First-principles data

HSE06 run on monoclinic ZnNiF6 in P21/c, monoclinic finished: computed min. direct gap = 3.66 eV
HSE06 run on Ca2CdAs2 in Cmc21 finished: computed min. direct gap = 1.58 eV; vs expt.: band gap = 1.0 eV (UV/vis absorption)
HSE06 run on trigonal SrBi2O6 in P-31m, trigonal finished: computed min. direct gap = 2.95 eV
r²SCAN+rVV10 run on monoclinic TlGaF4 in C2/c, monoclinic finished: computed min. direct gap = 4.53 eV
HSE06 run on rhombohedral ZnBeS2 in R3m, rhombohedral finished: computed min. direct gap = 4.53 eV
r2SCAN run on tetragonal barium carbodiimide finished: computed min. direct gap = 3.23 eV
HSE06 run on triclinic AlHF2 in P1, triclinic finished: computed min. direct gap = 6.63 eV
HSE06 run on monoclinic Ca2MgS3 in P2/m, monoclinic finished: computed min. direct gap = 3.79 eV
vdW-DF-cx run on IF5 in I4mm finished: computed min. direct gap = 4.79 eV
HSE06 run on hexagonal Rb3Cu3As2 in P63mc, hexagonal finished: computed min. direct gap = 2.15 eV
HSE06 run on monoclinic CsAlS2 in C2/c, monoclinic finished: computed min. direct gap = 4.54 eV
HSE06 run on trigonal YSnSbO6 in P-31c, trigonal finished: computed min. direct gap = 5.05 eV
HSE06 run on Na3VO4 in Pnma finished: computed min. direct gap = 5.34 eV
HSE06 run on cubic copper vanadium selenide (Cu3VSe4) in P-43m, cubic finished: computed min. direct gap = 2.01 eV
HSE06 run on monoclinic mercury thioindate (HgIn2S4) in P21/m, monoclinic finished: computed min. direct gap = 1.49 eV; vs expt.: HgIn2S4 (Fd-3m): smallest direct gap = 1.75 eV (optical reflection)
r²SCAN+rVV10 run on monoclinic CuAuO3 in Cc, monoclinic finished: computed min. direct gap = 0.83 eV
HSE06 run on triclinic BeNiF6 in P1, triclinic finished: computed min. direct gap = 3.60 eV
HSE06 run on hexagonal magnesium carbodiimide (MgCN2) in P63/mmc, hexagonal finished: computed min. direct gap = 5.39 eV
r²SCAN+rVV10 run on trigonal manganous bromide (MnBr2) in P-3m1, trigonal finished: computed min. direct gap = 3.06 eV; vs expt.: MnBr2 (P-3m1): band gap = 4.4 eV (film, 1 layer, 1.7 K, scanning tunnelling spectroscopy)
HSE06 run on K3MoO4(OH) in Cc finished: computed min. direct gap = 4.92 eV
HSE06+D3 run on monoclinic TlBi2O2Cl5 in Cc, monoclinic finished: computed min. direct gap = 2.67 eV, density ρ = 6.32 g/cm³
HSE06 run on monoclinic BiHgZnO3 in P2/m, monoclinic finished: computed min. direct gap = 2.11 eV
HSE06 run on cubic RbMgGaF6 in F-43m, cubic finished: computed min. direct gap = 8.39 eV
HSE06 run on RbIF in I4/mmm finished: computed min. direct gap = 2.56 eV